With PBEsol, we obtain for RhCo4Ga5 in P4/mmm, tetragonal (uniaxial [001] strain of +0.5%) a density of states N(E) averaged over approximately EF ± 0.2 eV of 0.555 states/eV per atom, a degree of spin polarisation around EF of 21.44 %, a largest local spin magnetic moment μ_spin of 0.186 Bohr magnetons, an E_strain of 0.202 meV atom⁻¹ and a uniaxial normal stress (compression negative) of 0.715 GPa.
With SevenNet-0 (machine-learned potential), we obtain for FeCo2Pb in Fm-3m a cell volume per atom of 14 Å^3/atom.
With PBEsol, we obtain for Cs3InBr6 in Fm-3m, cubic (in the unit cell of Cs3BiBr6) a calculated energy gap of 2.6 eV.
Calculations on Al2S3 in Pna21, orthorhombic with TASK yield a median ħω of optical transitions of 8.120 eV.
With MACE-MPA-0 (machine-learned potential), we obtain for Mo8Ni in I4/mmm, tetragonal a shear modulus (VRH average) of 77.31 GPa, a Young's modulus (Voigt–Reuss–Hill average) of 211.1 GPa, an elastic stiffness coefficient c11 of 342.1 GPa, an elastic stiffness coefficient c12 of 219.5 GPa, an elastic stiffness coefficient c13 of 206.4 GPa and an elastic stiffness coefficient c33 of 400.0 GPa.
Calculations on delafossite ScAgO2 in R-3m, rhombohedral with RPA@r²SCAN yield a ΔEf of -2.5 eV atom⁻¹.
With HSE06+D3(BJ), we obtain for C6H13ClN2 in Cmc21, orthorhombic (external pressure of 2 GPa) a cell volume per atom of 7 Å^3/atom. Experimentally, C6H13ClN2 (Cmc21) at ambient pressure has a volume of 8.37 Å³/atom (120 K, diffraction).
With PET-MAD-S 1.6 (machine-learned potential), we obtain for Ge2PbC2 in Ima2, orthorhombic (remark: without LO-TO splitting) a highest phonon wavenumber at q = 0 (without LO–TO splitting) of 1171 cm⁻¹.
Calculations on ordered MnP0.25As0.75 in Pm, monoclinic with PBEsol yield a density of states N(E) averaged over approximately EF ± 0.2 eV of 0.549 states/eV per atom, a degree of spin polarisation around EF of -52.27 % and a largest local spin magnetic moment μ_spin of 1.660 Bohr magnetons.
With PBEsol, we obtain for ordered Cs0.5K0.5GeAs in P3m1, trigonal a calculated energy gap of 0.3 eV.
With SOGGA, we obtain for NbCu2Al in P63/mmc, hexagonal a cell volume per atom of 14 Å^3/atom.
With LDA, we obtain for ordered ZnSe0.2Te0.8 in Cm, monoclinic (uniaxial [001] strain of +1%) a hole effective mass mh* harmonically averaged over directions of 0.189 m_0, an E_strain of 0.662 meV atom⁻¹ and a uniaxial normal stress (compression negative) of 0.800 GPa.
Calculations on Fe7Pt in Cmmm, orthorhombic (+2% (010) biaxial strain) with PET-OMat-S (machine-learned potential) yield an E_strain of 9.187 meV atom⁻¹ and a ⟨σ∥⟩ (tension positive) of 5.644 GPa.
With BEEF-vdW, we obtain for TaCu2 in Immm, orthorhombic a cell volume per atom of 14 Å^3/atom.
With HSE06, we obtain for WRu3CoSi5 in P4mm, tetragonal a density of states N(E) averaged over approximately EF ± 0.2 eV of 0.380 states/eV per atom.
With r²SCAN, we obtain for Ba2IrPtO6 in Fm-3m, cubic a cell volume per atom of 13 Å^3/atom.
Calculations on CsHgScF6 in P312, trigonal (in the unit cell of CsHgGaF6) with SCAN0 yield a calculated energy gap of 6.5 eV.
Calculations on CaTeO4 in I41/a, tetragonal with PBEsol yield a mass density of 4.935 g/cm3, an average nearest-neighbor distance of 1.940 Å, a lattice parameter a of 5.254 Å, a c-axis lattice parameter of 11.29 Å and a mean Te-site bond distance (CN = 4) of 1.849 Å.
Calculations on RbKTe5 in Cm with N12 yield a Debye temperature from elastic constants of 118.2 K.
With PBEsol, we obtain for ordered AgAl0.5Ga0.5Se2 in I-4, tetragonal (biaxially strained by +1.6% in the (001) plane, cell otherwise fixed) a hole effective mass mh* harmonically averaged over directions of 0.205 m_0, an E_strain of 4.783 meV atom⁻¹ and a ⟨σ∥⟩ (tension positive) of 1.986 GPa.
Calculations on ReTe2 in P-3m1, trigonal with PBEsol yield a density of states N(E) averaged over approximately EF ± 0.2 eV of 0.652 states/eV per atom, a mean magnitude of the group velocity on the Fermi surface of 3.368 10⁵ m/s, a degree of spin polarisation around EF of 69.96 % and a largest local spin magnetic moment μ_spin of 1.112 Bohr magnetons.
Calculations on Ba5Bi2OS in P4/mmm, tetragonal with PBEsol yield a ΔEf of -1.6 eV atom⁻¹.
Calculations on Sr6Pt2Au in P-31m (-2.4% biaxial strain in the (0001) plane) with MS-PBEl yield an E_strain of 6.906 meV atom⁻¹ and a ⟨σ∥⟩ (tension positive) of -1.133 GPa.
With PBEsol, we obtain for ZrFeRhIn in F-43m a density of states N(E) averaged over approximately EF ± 0.2 eV of 0.237 states/eV per atom, a mean magnitude of the group velocity on the Fermi surface of 2.647 10⁵ m/s, a shear modulus (VRH average) of 87.61 GPa, a Young's modulus (Voigt–Reuss–Hill average) of 226.8 GPa, an elastic stiffness coefficient c11 of 283.6 GPa and an elastic stiffness coefficient c12 of 133.5 GPa.